Benchmark for C5H4ClIN4O (P21/c)

Volume. Calculations give 12.29 Å³/atom with r2SCAN+rVV10. In the lab it is 12.78 Å³/atom (125 K, diffraction).